{"formula": "Mg4PdZn2", "sg": "R-3m", "xc": "PET-OMat-S (machine-learned potential)", "average volume per atom [Å^3/atom]": 19}
{"formula": "Cu2ZnSnS3Se", "sg": "Cc", "case": "+1% biaxial strain in the (001) plane", "xc": "DFT (PBEsol)", "average volume per atom [Å^3/atom]": 20}
{"formula": "Cu2ZnPbS4", "sg": "Ama2", "xc": "DFT (PBEsol)", "average volume per atom [Å^3/atom]": 20}
{"formula": "Pb3MgSe4", "sg": "R-3m", "case": "-1.5% uniaxial strain along [1-100]", "xc": "GFN1-xTB (tight binding)", "average volume per atom [Å^3/atom]": 24}
{"formula": "stishovite (SiO2)", "sg": "P42/mnm", "xc": "r2SCAN meta-GGA", "average volume per atom [Å^3/atom]": 8, "measured": "volume 7.75 Å³/atom (diffraction)"}
{"formula": "ScZrBi", "sg": "P4/nmm", "xc": "vdW-DF3-opt2", "average volume per atom [Å^3/atom]": 24}
{"formula": "Zr12Al5InN6", "sg": "P-62m", "xc": "DFT (PBEsol)", "average volume per atom [Å^3/atom]": 16}
{"formula": "SrGeBr6", "sg": "Fm-3m", "xc": "r2SCAN meta-GGA", "average volume per atom [Å^3/atom]": 42}